Calculated properties

Calculations on rhombohedral Hg₆S₃Se₂Te (space group R3m) with DFT-r2SCAN yield a mean atomic volume of 28.8 Å³ per atom.

Calculations on rhombohedral ordered SnS₀.₂Te₀.₈ (space group R3̄m) (at 6 gigapascals) with DFT-r2SCAN yield a mean atomic volume of 27.6 Å³ per atom.

With DFT-r2SCAN, we obtain for tetragonal NbAg (space group P4/nmm) a mean atomic volume of 17.9 Å³ per atom.

Calculations on tetragonal ordered PtIn₀.₇₅Al₀.₂₅ (space group I4/mmm) with optPBE-vdW yield a mean atomic volume of 17.7 Å³ per atom.

Calculations on rhombohedral Sb₂Se₃ (space group R3̄m) (at 2 gigapascals) with SG4 yield a mean atomic volume of 23.5 Å³ per atom. Measurements on Sb2Se3 (Pnma) at ambient pressure find a volume of 26.92 Å³/atom (diffraction).

Calculations on orthorhombic perovskite CaZrO₃ ((010)-plane biaxial strain: +1.6%) with DFT-PBEsol yield a mean atomic volume of 13.0 Å³ per atom. As measured, unstrained CaZrO3 (Pnma) has a volume of 12.87 Å³/atom (diffraction).

Calculations on triclinic YSeO₃F (space group P1̄) with SevenNet-l3i5+D3(BJ) (machine-learned potential) yield a mean atomic volume of 16.8 Å³ per atom.

With r2SCAN+rVV10, we obtain for rhombohedral Pd₂S₃ (space group R3̄m) a mean atomic volume of 16.4 Å³ per atom.

With r2SCAN+D3(BJ), we obtain for trigonal W₂MoSe₄Te₂ (space group P3m1) ((0001)-plane biaxial strain: -0.75%) a mean atomic volume of 22.4 Å³ per atom.

With DFT-r2SCAN, we obtain for orthorhombic ScB₂YN₄ (space group Pmm2) a mean atomic volume of 10.4 Å³ per atom.

Calculations on tetragonal Sr₂LaO₃F (space group P4/nmm) with DFT-PBEsol yield a mean atomic volume of 18.9 Å³ per atom.

Calculations on orthorhombic V₆Cu₃Ag (space group Amm2) ((100)-plane biaxial strain: -1%) with DFT-PBEsol yield a mean atomic volume of 12.8 Å³ per atom.

With vdW-DF2, we obtain for tetragonal HfNi₂Si₂ (space group I4/mmm) (under uniaxial strain of +0.75% in the [100] direction) a mean atomic volume of 14.4 Å³ per atom.

Calculations on tetragonal NiIrCu₆ (space group P4/mmm) ((001)-plane biaxial strain: +2%) with PET-OMat-S (machine-learned potential) yield a mean atomic volume of 12.1 Å³ per atom.

With DFT-PBEsol, we obtain for rhombohedral GaAl₄P₄As (space group R3m) a mean atomic volume of 20.9 Å³ per atom.

Calculations on orthorhombic SrCa₂MoN₄ (space group Pmn2₁) with DFT-HSE06 yield a mean atomic volume of 17.4 Å³ per atom.